Calculated properties

Compound & Space group & Case & lab value & Method & V/N [A^3/atom] \\
\hline
Y-Co-Zn compound YCoZn4 & F-43m & under 7.5 GPa & - & optPBE-vdW & 14.8 \\
Ba2GdSbO6 & Fm-3m & - & - & DFT (r2SCAN) & 15.3 \\
SnZnS2 (tin zinc sulfide) & P3m1 & - & - & rev-vdW-DF2 & 23.7 \\
CCl3F3Si & C2/m & - & volume = 21.24 Å³/atom (diffraction) & HSE06+D3 & 22.0 \\